Task: estimate the HSE06 result for orthorhombic Sc2PdCuAl4 (Amm2, orthorhombic) (remark: doubtful: it includes the strain energy of another functional's geometry).
Answer: energy of formation -0.70 eV per atom

Q: What does MACE-MPA-0 (machine-learned potential) give for Sn4SeS4 (I4/m)?
A: The energy of formation is -0.38 eV per atom.

Q: What does PBEsol give for rhombohedral Ba2PdAu6Si (R-3m, rhombohedral)?
A: The energy of formation is -0.50 eV per atom.

Q: What does HSE06 give for cubic LiPF6 (lithium hexafluorophosphate) (Fm-3m, cubic)?
A: The energy of formation is -2.89 eV per atom.
Measurements on LiPF6 (R-3) find a formation enthalpy of -2296 kJ/mol (298.15 K).

Q: What does r²SCAN+rVV10 give for cubic Zn4TeS3 (P-43m, cubic)?
A: The energy of formation is -0.84 eV per atom.

Q: What does r2SCAN give for YPdAuAg (I-4m2)?
A: The energy of formation is -0.63 eV per atom.

Q: What does MACE-MPA-0 (machine-learned potential) give for orthorhombic Nb3SeS (Cmcm, orthorhombic) (remark: doubtful: it includes the strain energy of another functional's geometry)?
A: The energy of formation is -0.71 eV per atom.

Q: What does r2SCAN give for triclinic B2TeSeS2 (P-1, triclinic) (remark: doubtful: it includes the strain energy of another functional's geometry)?
A: The energy of formation is -0.21 eV per atom.

Q: What does RPA@r²SCAN give for cubic Na6TeSeH2 (Fm-3m, cubic) (remark: doubtful: it includes the strain energy of another functional's geometry)?
A: The energy of formation is -0.86 eV per atom.

Q: What does HSE06 give for tetragonal Ba4SrCa3Bi4 (I-42m, tetragonal)?
A: The energy of formation is -0.82 eV per atom.

Task: estimate the SevenNet-0 (machine-learned potential) result for monoclinic Zr2N2O (C2/m, monoclinic).
Answer: energy of formation -2.04 eV per atom

Task: estimate the r2SCAN result for tetragonal In4GaP4As (I-4m2, tetragonal) (remark: doubtful: it includes the strain energy of another functional's geometry).
Answer: energy of formation -0.38 eV per atom

Task: estimate the MACE-MPA-0 (machine-learned potential) result for monoclinic Ca4Bi4O8ICl3 (Cm, monoclinic).
Answer: energy of formation -2.11 eV per atom

Q: What does HSE06 give for KHSe3 (P-1) (remark: doubtful: it includes the strain energy of another functional's geometry)?
A: The energy of formation is -0.40 eV per atom.

Task: estimate the mBEEF result for Ge5Si3C2 (Imm2) (remark: doubtful: it includes the strain energy of another functional's geometry).
Answer: energy of formation 0.38 eV per atom

Task: estimate the PET-OMat-S (machine-learned potential) result for rhombohedral Zr3NbN4 (R-3m, rhombohedral).
Answer: energy of formation -1.60 eV per atom

Task: estimate the r²SCAN+SOC result for monoclinic InGaS2Se (Cm, monoclinic) (remark: doubtful: it includes the strain energy of another functional's geometry).
Answer: energy of formation -0.74 eV per atom

Q: What does HSE06 give for hexagonal MgZnIn (P-6m2, hexagonal) (remark: doubtful: it includes the strain energy of another functional's geometry)?
A: The energy of formation is -0.02 eV per atom.

Task: estimate the rSCAN result for monoclinic CoPt2Si3 (P21/m, monoclinic) (remark: doubtful: it includes the strain energy of another functional's geometry).
Answer: energy of formation -0.50 eV per atom

Task: estimate the HSE06 result for ZnSiSbAs (I212121).
Answer: energy of formation -0.13 eV per atom

Task: estimate the r2SCAN result for tetragonal Co2PtNi2Al5 (P4/mmm, tetragonal).
Answer: energy of formation -0.67 eV per atom

Q: What does r²SCAN+rVV10 give for rhombohedral LaY3Ni14 (R3m, rhombohedral) (remark: doubtful: it includes the strain energy of another functional's geometry)?
A: The energy of formation is -0.31 eV per atom.

Task: estimate the WC result for BaPdCuGa (R3m) (remark: doubtful: it includes the strain energy of another functional's geometry).
Answer: energy of formation -0.45 eV per atom

Task: estimate the HSE06 result for monoclinic Ta2WMo8 (C2/m, monoclinic) (remark: doubtful: it includes the strain energy of another functional's geometry).
Answer: energy of formation -0.09 eV per atom